First-principles data

LDA gives Fe3Pt in P4/mmm (cell parameters taken from Fe3Co) a density of states within about 0.2 eV of the Fermi energy of 1.391 states/eV per atom, a ⟨v_F⟩ of 2.847 10⁵ m/s, a spin polarisation near the Fermi level of -27.89 % and a highest spin moment of any atom of 2.304 Bohr magnetons. In experiments on unstrained Fe3Pt (Pm-3m), the ordered moment is 2.7 μB (for Fe).
MEAM (force field) predicts that Co2Ni5 in Immm has a Hill-averaged shear modulus G_H of 89.88 GPa, a Young's modulus (Voigt–Reuss–Hill average) of 234.0 GPa, a ν_H of 0.302, a longitudinal acoustic velocity (polycrystalline average) of 5.965 km s⁻¹, a polycrystalline shear wave velocity of 3.179 km s⁻¹ and a Debye temperature derived from elastic moduli of 475.9 K.
PW91 predicts that LaMnZn2 in P4/mmm (collinear AFM, moments changing sign from one (100) plane to the next) has a density of states within about 0.4 eV of the Fermi energy of 0.863 states/eV per atom and a highest spin moment of any atom of 3.374 Bohr magnetons.
GGA-PBEsol gives Cd2Bi in Fmmm (remark: doubtful: it includes the strain energy of another functional's geometry) a formation enthalpy of 0.11 eV per atom.
PBE+D3(BJ) predicts that Br2Cl3F3 in Cm (+2.25% biaxial strain in the (001) plane, other dimensions held) (remark: doubtful) has a conduction-band effective mass of 1.74 mₑ.
optB88-vdW gives TaNBr in R3m (P = 1 GPa) a cell volume per atom of 16.2 Å3/atom.
LDA predicts that TaWS2Se2 in P-6m2 has a density of states within about 0.2 eV of the Fermi energy of 0.461 states/eV per atom.
GGA-PBEsol gives zinc-blende SnC (under uniaxial strain of +1.6% in the [110] direction, other dimensions fixed) a calculated direct gap E_g,dir of 0.676 eV.
GGA-PBEsol predicts that ordered AlP0.2As0.8 in R3m has a cell volume per atom of 22.4 Å3/atom.
GGA-PBEsol gives MoRu in P4/mmm (cell parameters taken from NbRu) a density of states within about 0.2 eV of the Fermi energy of 1.622 states/eV per atom and a ⟨v_F⟩ of 3.947 10⁵ m/s.
LDA predicts that ZnSnO2 in P4mm has a harmonic mean of the directional hole effective masses of 1.058 mₑ.
GGA-PBE predicts that A15 Ti3Ir in Pm-3n ([111] axis strained uniaxially by -2.4%) has a cell volume per atom of 15.8 Å3/atom. When unstrained Ti3Ir (Pm-3n) is measured, the volume is 15.64 Å³/atom (diffraction).
GGA-PBEsol gives a nanosheet of TiSe2 a density of states within about 0.2 eV of the Fermi energy of 0.308 states/eV per atom and an average in-plane Young's modulus Y_2D of 61.73 N/m.
PET-OMat-S (machine-learned potential) gives HgBeS2 in P3m1 a formation enthalpy of -0.44 eV per atom.
GGA-PBEsol predicts that NiGe in Pmmn has a density of states within about 0.2 eV of the Fermi energy of 0.335 states/eV per atom and a ⟨v_F⟩ of 5.590 10⁵ m/s.
PET-MAD-S 1.6 (machine-learned potential) gives Cs4InNbBr12 in R-3m (+1.6% uniaxial strain along [11-20], other dimensions held) an E_strained − E_unstrained of 0.426 meV per atom and a uniaxial stress (+ tensile, − compressive) of 0.233 GPa.